| compound | space group | measured | method | remark | result |
|---|---|---|---|---|---|
| orthorhombic CaZrO3 | Pnma | formation enthalpy = -1766.9 kJ/mol, or -3.6625 eV/atom (perovskite, 298.15 K) | r²SCAN | - | formation energy from the elements -3.6 eV per atom |
| NdCrO3 | Pnma, No. 62 | optical gap = 3.1 eV (at room temperature, from a Tauc plot of absorption, on a polycrystal) | HSE | 4f levels left out | theoretical E_gap 4.4 eV |
| MnVO3F3 | R3, No. 146 | - | GGA-PBEsol | - | largest site-resolved magnetic moment 2.15 Bohr magnetons; magnetic polarization J 0.00 T; energy change from FM to the most stable non-FM ordering -24 meV per magnetic atom |
| MgPt3O6 | Cmmm, No. 65 | - | r²SCAN | - | formation energy from the elements -1.1 eV per atom |
| Ti | P6/mmm | shear modulus = 60 GPa (polycrystal, resonant ultrasound), Young's modulus = 152 GPa (polycrystal, resonant ultrasound) | r²SCAN | - | shear modulus G 70.5 GPa; Young's modulus (Y) 177 GPa |
| SnBr2F2 | I4/mmm, No. 139 | - | HSE | - | theoretical direct gap E_g^dir 2.79 eV |
| Rb4Pb3P4S15 | P1, No. 1 | - | r²SCAN | - | density 3.36 g/cm3; energy above the lowest-energy combination of other phases 47 meV per atom; atomisation energy per atom 3.45 eV per atom |
| Ti5FeGe2 | Cmcm, No. 63 | - | GGA-PBEsol | - | density 6.03 g/cm3; DOS at the Fermi level 1.31 per eV per atom |